First-principles data

| compound | symmetry | case | functional | remark | result | observed |
|---|---|---|---|---|---|---|
| GeS2 | I-42d | W substituting for Ge, 1 in 10 | r2SCAN meta-GGA | - | unit cell dimension a 5.656 angstrom; lattice constant c 9.217 angstrom; average distance from the impurity site to the 4 nearest atoms 2.234 angstrom; volume change per atom 2.053 % | - |
| gallium aluminum arsenide (GaAl2As3) | Pm | V_{Ga}⁰ center (site 1 of 2), supercell size: 24 atoms | optB88-vdW | - | calculated energy separation between the highest filled and lowest empty states 0.000 eV | - |
| ε-FeSi | - | - | MS0 | - | calculated largest E_g near the Fermi energy 0.793 eV; calculated energy separation between the highest filled and lowest empty states 0.793 eV | band gap = 0.07 eV (cubic B20, single crystal, infrared reflectivity) |
| C4Ge3Si7 | P1 | N_{C} center (site 1 of 4), substitution level 1/8 | DFT (PBEsol) | doubtful: the cells may differ in a second way, such as a distortion that only some of them made, so their differences needn't come from the stated change | average distance from the impurity site to the 4 nearest atoms 2.020 angstrom | - |
| Ba2SrSeO6 | Fm-3m | Br substituting for O, 1 in 24 | DD-RSH-CAM | - | calculated energy separation between the highest filled and lowest empty states 2.857 eV; net spin magnetic moment per cell 1 Bohr magnetons; maximum spin magnetic moment on a single atom 0.173 Bohr magnetons | - |
| AlCs2F2H3 | Amm2 | - | DFT (PBEsol) | - | Hill shear modulus 14.31 GPa; VRH Young's modulus 35.30 GPa; max. Γ phonon freq. (computed cell) 1484 1/cm; ΔE_mix vs. P4/mmm Cs2AlF5 and P4/mmm Cs2AlH5 24.17 meV per atom; ν (Hill average) 0.234; polycrystalline longitudinal sound velocity 3.428 km/s | - |
| tantalum tungsten carbide (TaWC2) | - | (11-20)-oriented film, thickness ≈ 7 Å, Ti substituted for the outermost Ta | HISS | - | electronic DOS in a window of about ±0.2 eV centered on the Fermi energy 0.148 states/eV per atom; spin polarization ratio near the Fermi energy -0.02 %; maximum spin magnetic moment on a single atom 0.357 Bohr magnetons | - |
| La2ZnIn intermetallic | P4/mmm | In_{Zn}⁰ center, supercell size: 32 atoms | vdW-DF3-opt1 | - | electronic DOS in a window of about ±0.4 eV centered on the Fermi energy 0.902 states/eV per atom | - |
| hafnium zirconium titanium arsenide (HfZrTi2As2) | I4mm | (100) surface, 3.7 Å thin film | HISS | - | work function φ 3.72 eV | - |
| Au2Bi2O2SSe | Imma | - | r2SCAN meta-GGA | - | calculated band gap 0.00 eV | - |
| La4GeTe3 | Cmmm | - | rMS-RPBEl | - | electronic DOS in a window of about ±0.4 eV centered on the Fermi energy 0.450 states/eV per atom | - |
| Ti2Ni intermetallic | I4/mmm | (110) surface, 12.6 Å thin film | r²SCAN+rVV10 | - | work function φ 4.05 eV | - |
| Pt9CuIn2 intermetallic | P4/mmm | V_{Pt}⁰ center (site 4 of 4), supercell size: 24 atoms | r2SCAN meta-GGA | - | electronic DOS in a window of about ±0.4 eV centered on the Fermi energy 0.739 states/eV per atom | - |
| strontium zinc oxide (SrZnO2) | P3121 | (10-10) surface, 16.3 Å thin film | DFT-LDA | - | ionization potential 4.07 eV | - |
| LuOBr | R-3m | sheet, 1 layer | HSE06+D3 | - | average distance from each atom to its closest neighbor 2.452 angstrom; geometric thickness (center to center of the outermost atoms) 6.600 angstrom; unit cell dimension a 3.752 angstrom | - |
| TbAl3B4O12 | R32 | Cl substituting for O (site 1 of 3), 1 in 24 | DFT (PBEsol) | - | energy of substitution 6.06 eV | - |